DFT results

tetragonal CdTiO2Se (space group P4/mmm, No. 123) by PET-OMat-S (machine-learned potential) -> atomic volume 16.2 Å³ per atom
orthorhombic AgNO2 (space group Imm2, No. 44), +1.2% uniaxial strain parallel to [100] by PET-MAD-S 1.6+D3(BJ) (machine-learned potential) -> atomic volume 13.1 Å³ per atom; vs observed: unstrained AgNO2 (Imm2): volume 14.10 Å³/atom (diffraction)
orthorhombic CsNO (space group Amm2, No. 38) by r2SCAN+D4 -> atomic volume 20.7 Å³ per atom
monoclinic In2AlAs3 (space group Cc, No. 9) by PBE -> atomic volume 27.3 Å³ per atom
rhombohedral Al2O3 (space group R3m, No. 160), (0001) plane strained biaxially by -3% by PET-OMAD-S (machine-learned potential) -> atomic volume 8.7 Å³ per atom; vs observed: unstrained Al2O3 (R-3c): volume 8.48 Å³/atom (diffraction)
rhombohedral FeCo3Si4 (space group R3, No. 146) by PBEsol -> atomic volume 10.6 Å³ per atom
monoclinic PdCrO2 (space group C2/m, No. 12), +1.5% uniaxial strain parallel to [010] by LDA -> atomic volume 10.4 Å³ per atom
tetragonal Ni4AgZn5 (space group P4/mmm, No. 123), -0.75% uniaxial strain parallel to [110] by PBE -> atomic volume 12.9 Å³ per atom